ZrWN (P3m1, no. 156), in the ZrWC lattice | PET-OMat-S (machine-learned potential) | shear modulus (Hill average) 77.50 GPa | Young's modulus (Hill average) 204.5 GPa | elastic constant C11 319.8 GPa | elastic constant C12 95.88 GPa | elastic constant C13 134.5 GPa | elastic constant C33 331.8 GPa
IrCuAl2 (P4/mmm, no. 123) | PBEsol | density of states within about 0.2 eV of the Fermi level 0.271 states/eV per atom | shear modulus (Hill average) 81.81 GPa | Young's modulus (Hill average) 213.2 GPa | elastic constant C11 265.3 GPa | elastic constant C12 134.5 GPa | elastic constant C13 152.5 GPa
zinc-blende ZnS (F-43m, no. 216), uniaxially strained by +3% along [001] | LDA | volume 18.6 Å³ per atom; vs measured: unstrained ZnS (F-43m): volume = 19.84 Å³/atom (diffraction)
HgZn2SSe2 (I-4m2, no. 119) | PBE+D4 | hole mass (harmonic mean over directions) 0.127 m_e
AgSn3 (P-6m2) | PET-OMat-S (machine-learned potential) | volume 25.3 Å³ per atom
BaAg2S2 (P-3m1, no. 164) | LDA (remark: doubtful: it includes the strain energy of another functional's geometry) | formation energy -0.96 eV per atom
PbHgO2 (R-3m) | PBEsol | volume 20.4 Å³ per atom
SrGaGeH (P3m1, no. 156), +1% biaxial strain parallel to (0001) | vdW-DF-C09 (remark: doubtful: the gap is so narrow that the bands may be crossed or inverted) | calculated smallest direct gap 0.155 eV
MoGeC2 (R3m, no. 160) | optB88-vdW | density of states within about 0.2 eV of the Fermi level 0.392 states/eV per atom | mean Fermi velocity 3.085 10⁵ m/s
LiGa2 (Fm-3m, no. 225) | r2SCAN | lowest optical phonon at the zone centre (negative if imaginary) 105.3 cm⁻¹
NbAlC2 (P3m1, no. 156) | PBEsol | shear modulus (Hill average) 69.34 GPa | Young's modulus (Hill average) 185.6 GPa | elastic constant C11 292.4 GPa | elastic constant C12 202.1 GPa | elastic constant C13 130.9 GPa | elastic constant C33 238.9 GPa
ZnCdSe2 (P-4m2, no. 115) | Stillinger-Weber (force field) | volume 25.1 Å³ per atom
TaVN2 (P-6m2, no. 187) | PBE | density of states within about 0.2 eV of the Fermi level 0.320 states/eV per atom | mean Fermi velocity 2.881 10⁵ m/s
B2AlP2Sb (I-4m2, no. 119) | PET-OMAD-S (machine-learned potential) (remark: without LO-TO splitting) | highest zone-center phonon 643 cm⁻¹
blue gold (AuIn2) | r2SCAN | volume 23.6 Å³ per atom; vs measured: volume = 22.91 Å³/atom (diffraction)
NaCl-type MgSe, +3.6% shear, axes [110] and [001] | PBEsol on HSE06 bands + SOC | electron mobility at 300 K (mean over directions) 144.2 cm²/(V s) | hole mobility at 300 K (mean over directions) 42.55 cm²/(V s)